First-principles data

Task: estimate the r2SCAN result for the (001) surface of Li4PH (space group I41/a) (12.1 Å film).
Answer: geometric slab thickness excluding atomic radii 10.62 Å

Q: What does PBEsol give for monoclinic ZrO2 (space group P21/c)?
A: The lattice parameter along the a axis is 5.128 Å, the unit-cell edge length b is 5.212 Å and the c is 5.295 Å.
Experimentally, it has a = 5.151, b = 5.212, c = 5.317 Å (high-resolution neutron powder diffraction, on the paper's own axes).

Task: estimate the LDA result for rhombohedral Ni₂AuAlSb₂ (space group #160) (remark: doubtful: it includes the strain energy of another functional's geometry).
Answer: heat of formation -0.17 eV per atom

Q: What does MS2 give for Cl_Se (next to 3 Mo) in trigonal NbMoS₂Se₂ (space group #156) (on 1 of 8 sublattice sites) (remark: doubtful: it includes the strain energy of another functional's geometry)?
A: The energy of substitution is 0.55 eV.

Task: estimate the PBEsol result for the (100) surface of Ti2GaSeS2 (space group C2) (7.1 Å film).
Answer: average nearest-neighbor distance 2.416 Å, geometric slab thickness excluding atomic radii 6.187 Å and separation of the closest pair of atoms 2.289 Å

Q: What does PBEsol give for rock-salt RbBr (space group Fm-3m)?
A: The volume per atom is 40.0 A^3/atom.
Measurements on RbBr (Fm-3m) find a volume of 40.65 Å³/atom (diffraction).

Q: What does MACE-MPA-0 (machine-learned potential) give for the (100) surface plane of wurtzite-derived zinc silicon nitride (slab thickness = 13.1 Å)?
A: The E_surf is 1.88 J m-2.

Task: estimate the PBEsol result for the (101) surface of Zr2Ni (space group I4/mcm) (4.0 Å film).
Answer: average nearest-neighbor distance 2.493 Å, geometric slab thickness excluding atomic radii 2.460 Å and separation of the closest pair of atoms 2.423 Å

Q: What does r2SCAN+rVV10 give for C_P (next to 1 Al, 2 B and 1 P) in monoclinic AlBP₂ (space group #12) (on 1 of 24 sublattice sites)?
A: The energy of substitution is 2.09 eV.

Task: estimate the r2SCAN result for the (110) surface plane of cubic copper(II) telluride (CuTe) (space group #225) (slab thickness = 5.7 Å) (remark: doubtful: it includes the strain energy of another functional's geometry).
Answer: E_surf 0.60 J m-2

Task: estimate the r2SCAN result for tetragonal LaPd₂Sb₂ (space group #129).
Answer: electronic density of states near the Fermi level (within about 0.2 eV) 0.348 states/eV per atom

Q: What does PBE give for orthorhombic InAlO₃ (space group #74)?
A: The electron band mass is 0.26 m₀.

Q: What does r2SCAN give for O_N (site 1 of 3) in monoclinic In₂Al₂N₃As (space group #6) (16.7% O-doped)?
A: The lattice parameter along the a axis is 5.518 Å, the unit-cell edge length b is 3.527 Å, the c is 6.420 Å, the mean dopant–neighbour distance over the 2 closest atoms is 1.803 Å and the change in cell volume per atom is 1.435 %.

Task: estimate the r2SCAN result for monoclinic CaMgO₄ (space group #14).
Answer: computed band gap 4.13 eV

Task: estimate the PBE result for a (101̄0) thin film of niobium mononitride (NbN) (thickness ~8 Å, Zr replacing the outermost Nb atoms).
Answer: electron work function 3.57 eV

Q: What does PBEsol give for the (010) surface of WP2 (space group Cmc21) (11.1 Å film)?
A: The electron work function is 4.94 eV.

Task: estimate the r2SCAN+D3(BJ) result for a two-dimensional structure of monoclinic ZnGeCl₆ (space group #5) (number of layers: 2).
Answer: average nearest-neighbor distance 2.323 Å, thickness between the outermost atoms 8.581 Å and mean interlayer d-spacing 5.885 Å

Q: What does rVV10 give for a two-dimensional structure of monoclinic ZrSnS₄ (space group #10) (number of layers: 3)?
A: The ionization potential (IP) is 6.65 eV.

Task: estimate the PW91 result for the (100) surface plane of tetragonal K₄IrO₄ (space group #87) (slab thickness = 7.8 Å) (remark: doubtful: it includes the strain energy of another functional's geometry).
Answer: E_surf 0.55 J m-2

Task: estimate the HSE06@PBE result for the (100) surface plane of orthorhombic PbSn₃O₈ (space group #65) (slab thickness = 10.2 Å).
Answer: computed Eg^dir 1.691 eV

Task: estimate the PET-MAD-S 1.6 (machine-learned potential) result for Al3Pb (space group Pm-3m).
Answer: highest zone-center phonon frequency of the computed cell 204.5 1/cm

Q: What does PBEsol give for trigonal GaBP₂ (space group #156)?
A: The Debye temperature (elastic) is 610.7 K.

Q: What does PBEsol+D3(BJ) give for a two-dimensional structure of trigonal Ga₂SeS (space group #156) (number of layers: 2) (remark: doubtful)?
A: The E_vac − E_CBM is 3.62 eV.

Q: What does LDA give for Sn_Ti in cubic barium titanium oxide (BaTiO₃) (space group #221) (on 1 of 8 sublattice sites)?
A: The energy of substitution is 4.67 eV.